First-principles data

r2SCAN meta-GGA run on Cu2Ru2O5 in P1, no. 1 finished: mass density = 6.89 g/cm³, decomposition energy (negative if stable) = 54 meV atom⁻¹, atomisation energy per atom = 4.76 eV per atom, DOS(E_F) = 0.28 per eV per atom
r2SCAN+rVV10 run on LiMg2BiTe in R3m, no. 160 finished: bulk modulus = 36 GPa
r2SCAN+rVV10 run on Cu3Ge2Sb5 in P4/mmm, no. 123 finished: net magnetic moment μ = 0.00 Bohr magnetons per atom
r2SCAN meta-GGA run on CaNi3GeO8 in R-3m, no. 166 finished: formation energy per atom = -1.56 eV per atom
r2SCAN+U run on Li2NiO2 in Cmc21, no. 36 finished: shear modulus of elasticity = 67 GPa, elastic modulus (E) = 167 GPa
r2SCAN meta-GGA run on (001)-oriented Cu3Ti2TaO8 surface in C2, no. 5 finished: E_surf = 0.65 J/m2
r2SCAN+rVV10 run on Sr2YBiSe5 in C2/m, no. 12 finished: mass density = 5.18 g/cm³, decomposition energy (negative if stable) = 28 meV atom⁻¹, atomisation energy per atom = 4.48 eV per atom
r2SCAN meta-GGA run on Heusler Rh2MnGe in Fm-3m finished: bulk modulus = 209 GPa
HSE06+D3 run on barium cuprate in C2, no. 5 finished: computed E_g^dir = 2.53 eV, mass density = 5.52 g/cm³, decomposition energy (negative if stable) = 300 meV atom⁻¹
r2SCAN, quasi-harmonic to first order run on YScAl2O6 in Pmn21, no. 31 finished: r2SCAN-calculated average linear thermal expansivity at T = 300 K = 7.2 ×10⁻⁶ K⁻¹, average linear thermal expansion coefficient from 300 to 1000 K calculated with r2SCAN = 9.0 ×10⁻⁶ K⁻¹, Grüneisen γ (300 K, r²SCAN) = 1.51, r2SCAN thermal pressure coefficient at 300 K = 4.56 MPa/K
r2SCAN meta-GGA run on AlMo3N5 in Cmc21, no. 36 finished: net magnetic moment μ = 0.00 Bohr magnetons per atom
r2SCAN meta-GGA run on YAg in Cmcm finished: formation energy per atom = -0.30 eV per atom [experimental value: YAg (Pm-3m): formation enthalpy = -53.6 kJ/mol]